Calculated properties

- Ge5SSeTe3 (space group Cm, no. 8): PBE lattice constant a 7.523 Å, lattice constant b 4.100 Å, lattice constant c 16.77 Å, density 5.539 g/cm³, mean distance to the nearest neighbour 2.688 Å, β of the conventional cell 96.54 °
- Hg2ZnS3 (space group C2, no. 5): PBE+D3 electron effective mass 0.45 electron masses
- SnSi3C2Ge2 (space group Cm): PBE (remark: doubtful: it includes the strain energy of another functional's geometry) formation energy 0.37 eV per atom
- Ge3Si3N8 (space group R3): PET-OMat-S (machine-learned potential) shear modulus (Hill average) 121.9 GPa, Young's modulus (Hill average) 308.0 GPa, elastic constant C11 406.1 GPa, elastic constant C12 133.3 GPa, elastic constant C13 108.8 GPa, elastic constant C33 439.8 GPa
- AlBN2 (space group P3m1, no. 156), P = 20 GPa: r2SCAN (remark: doubtful) electron effective mass 0.65 electron masses
- Ni2AuIn3 (space group Cccm): SevenNet-l3i5 (machine-learned potential) (remark: without LO-TO splitting) highest zone-center phonon 228 cm⁻¹
- wurtzite SiGe: r2SCAN energy relative to the C2/m structure 17.68 meV/atom
- tetragonal tungsten disilicide (space group I4/mmm, no. 139): PW91 (remark: without LO-TO splitting) highest zone-center phonon 430 cm⁻¹; vs lab value: WSi2 (I4/mmm): highest zone-centre phonon 450 cm⁻¹ (film, Raman scattering)
- Mn2BiBr (space group P3m1): PBE+U largest spin moment on one atom 4.522 μB
- B4C3 (space group R-3m): PET-MAD-S 1.6 (machine-learned potential) volume 6.5 Å³ per atom
- In3Ag5Se4 (space group Cm, no. 8): MACE-MPA-0 (machine-learned potential) formation energy -0.12 eV per atom
- Fe4CoPtNi2 (space group P4/mmm, no. 123): PBE magnetic moment 1.69 μB per atom
- CaAgZn (space group C2/m, no. 12): PBEsol lattice constant a 10.55 Å, lattice constant b 4.552 Å, lattice constant c 7.208 Å, density 5.581 g/cm³, mean distance to the nearest neighbour 2.779 Å, β of the conventional cell 132.8 °
- WS3 (space group Pm-3m), -1.2% biaxial strain in the (111) plane: GFN1-xTB (tight binding) lowest optical phonon at the zone centre (negative if imaginary) 99.14 cm⁻¹
- ceria (cerium(IV) oxide), (001)-plane biaxial strain: +0.5%: PBEsol lowest optical phonon at the zone centre (negative if imaginary) 274.0 cm⁻¹, mean electronic relative permittivity 7.851, long-wavelength refractive index (mean over directions) 2.802, birefringence (extraordinary less ordinary index) -0.009; vs lab value: unstrained CeO2 (cubic, Fm-3m): refractive index 2.2 (at 5000 nm); unstrained CeO2 (fluorite, Fm-3m): electronic permittivity 5.31
- CdMnO2 (space group R-3m): SevenNet-l3i5 (machine-learned potential) shear modulus (Hill average) 44.65 GPa, Young's modulus (Hill average) 119.0 GPa, elastic constant C11 175.6 GPa, elastic constant C12 84.76 GPa, elastic constant C13 89.02 GPa, elastic constant C33 192.5 GPa